Simulation summary

Compound & Symmetry & System & experiment & Functional & Remark & Result \\
\hline
strontium copper phosphide (SrCuP) & P$\bar{6}$m2, hexagonal & (11$\bar{2}$0) facet, slab thickness = 10.1 Å & - & r2SCAN+SOC & - & calculated smallest valence-to-conduction band gap at the same k-point 0.323 eV \\
Hf2CN4 & P-3m1 & (11-20) surface, 8.8 Å film & - & WC & - & calculated smallest valence-to-conduction band gap at the same k-point 2.090 eV \\
Ge$_2$SeTe & Pmc2$_1$, orthorhombic & 2D sheet, N = 2 layers & - & GW (G0W0@r2SCAN) & doubtful: the cells may differ in a second way, such as a distortion that only some of them made, so their differences needn't come from the stated change & calculated smallest valence-to-conduction band gap at the same k-point 0.943 eV \\
gallium bismuth telluride (GaBiTe$_2$) & R$\bar{3}$m, rhombohedral & (10$\bar{1}$0) facet, slab thickness = 5.1 Å & - & HISS & - & calculated smallest valence-to-conduction band gap at the same k-point 0.420 eV \\
magnesium zinc sulfide (MgZnS$_2$) & I$\bar{4}$2d, tetragonal & (110) facet, slab thickness = 5.9 Å & - & DFT-HSE06 & - & calculated smallest valence-to-conduction band gap at the same k-point 3.908 eV \\
titanium molybdenum sulfide (TiMo$_2$S$_6$) & Cm, monoclinic & 2D sheet, 1L & - & r2SCAN+rVV10 & - & calculated smallest valence-to-conduction band gap at the same k-point 0.268 eV \\
CsK2Cl3 & Immm & - & - & HSE12 & - & calculated smallest valence-to-conduction band gap at the same k-point 6.586 eV \\
RbSbF3Br & P-1 & (010) surface, 13.6 Å film & - & DFT-PBEsol & - & calculated smallest valence-to-conduction band gap at the same k-point 3.785 eV \\
hexagonal lanthanum tribromide & - & (0001) facet, slab thickness = 6.7 Å & bulk LaBr3 (P63/m): band gap = 5.9 eV & DFT-HSE06 & - & calculated smallest valence-to-conduction band gap at the same k-point 4.468 eV \\
gold indium telluride (AuInTe$_2$) & Pccm, orthorhombic & - & - & r2SCAN+rVV10 & - & calculated smallest valence-to-conduction band gap at the same k-point 1.099 eV \\
cesium thallium chloride (Cs$_2$Tl$_3$Cl$_5$) & C2/m, monoclinic & (010) facet, slab thickness = 9.1 Å & - & HSEsol & - & calculated smallest valence-to-conduction band gap at the same k-point 4.518 eV \\
magnesium cadmium mercury telluride (MgCd$_2$HgTe$_4$) & P3m1, trigonal & (11$\bar{2}$0) facet, slab thickness = 11.5 Å & - & DFT-r2SCAN & - & calculated smallest valence-to-conduction band gap at the same k-point 1.623 eV \\
indium selenide (In$_2$Se$_5$) & I4/m, tetragonal & (100) facet, slab thickness = 10.9 Å & - & DFT-HSE06 & - & calculated smallest valence-to-conduction band gap at the same k-point 2.264 eV \\
sodium indium iodide (NaIn$_2$I$_3$) & Immm, orthorhombic & (001) facet, slab thickness = 7.2 Å & - & GW (G0W0@PBEsol) & - & calculated smallest valence-to-conduction band gap at the same k-point 3.324 eV \\
beryllium zinc sulfide (BeZn$_4$S$_5$) & I$\bar{4}$m2, tetragonal & - & - & DFT-HSE06 & - & calculated smallest valence-to-conduction band gap at the same k-point 3.852 eV; directional harmonic mean hole mass ⟨1/m$_h$*⟩⁻¹ 0.436 m_0 \\
AgZn$_2$BO$_4$ & I$\bar{4}$2m, tetragonal & - & - & DFT-r2SCAN & - & calculated smallest valence-to-conduction band gap at the same k-point 1.806 eV \\